compound & symmetry & system & method & remark & result & expt. \\
\hline
rhombohedral SrAl2TiO6 & #148 & same cell size and shape as BaAl2TiO6 & PBEsol & - & calculated direct gap Eg,dir 3.347 eV & - \\
rhombohedral cadmium carbodiimide (CdCN2) & #166 & under +4.5% shear between [0001] and [11-20] & N12 & - & lowest optical-branch frequency at the BZ center (negative for an imaginary mode) 171.9 cm^-1 & - \\
tetragonal PdFeOTe & #129 & ε_[110] = -1.5%, uniaxial & MACE-MPA-0 (machine-learned potential) & doubtful: this method may have relaxed the cell to another structure than the given one & lowest optical-branch frequency at the BZ center (negative for an imaginary mode) 35.91 cm^-1 & - \\
monoclinic SnTiTe4 & #10 & - & r2SCAN+D3(BJ) & - & lattice parameter a 6.466 Å; b 3.888 Å; unit-cell parameter c 7.218 Å; calculated density 6.197 g cm⁻³; average nearest-neighbor distance 2.805 Å; average distance d_avg from Sn to the 6 nearest atoms 2.951 Å & - \\
monoclinic BeCdSn2SbAs3 & #8 & -3.6% (001) biaxial strain, out-of-plane dimension fixed & r²SCAN & without LO-TO splitting & top zone-centre optical mode 533 cm^-1 & - \\
rhombohedral Cd2STe & #166 & - & HSE06 & - & density of states within about 0.2 eV of the Fermi energy 0.132 states/eV per atom & - \\
monoclinic hafnium molybdate & #15 & (001) in-plane biaxial strain of +1% & r²SCAN & doubtful: two programs disagree under PBEsol & b 7.960 Å & HfMo2O8 (C2/c): a = 11.414, b = 7.91, c = 7.439 Å (powder X-ray diffraction, on the paper's own axes) \\
trigonal MgYSiGe2 & #156 & - & r2SCAN+SOC & - & mean atomic volume 21.4 A^3/atom & - \\
HfTe2 & P63mc & - & r2SCAN+D3(BJ) & - & lattice parameter a 3.973 Å; unit-cell parameter c 13.75 Å; calculated density 7.660 g cm⁻³; average nearest-neighbor distance 2.881 Å; shortest Hf–neighbor distance in the first coordination shell 2.879 Å; first-shell Hf bond distance (max.) 2.885 Å & - \\
orthorhombic TaCoNiCu & #47 & same cell size and shape as TaRuNiCu & HSE06 & - & net spin moment 0.15 μ_B/atom & - \\
monoclinic Ag2CS3 & #11 & - & rVV10 & - & mean atomic volume 20.9 A^3/atom & - \\
hexagonal Ba2Ga3Si & #191 & (11-20) in-plane biaxial strain of -1% & r²SCAN & - & lattice strain Δd/d0 of the (11-20) planes 0.387 % & - \\
trigonal Fe2AlSi2 & #164 & - & r²SCAN & - & calculated density 5.294 g cm⁻³; average nearest-neighbor distance 2.284 Å; lattice parameter a 3.920 Å; unit-cell parameter c 4.592 Å; mean distance between the iron site and the 8 closest atoms 2.377 Å & - \\
monoclinic Ba5AsP7 & #8 & - & PBEsol & without LO-TO splitting & top zone-centre optical mode 422 cm^-1 & - \\
rhombohedral ZrSn3S7Se & #160 & same cell size and shape as TiSn3S7Se & MGGAC & - & calculated direct gap Eg,dir 1.341 eV & - \\
trigonal Al4NP3 & #156 & - & PBEsol & - & ΔEf -0.57 eV/atom & - \\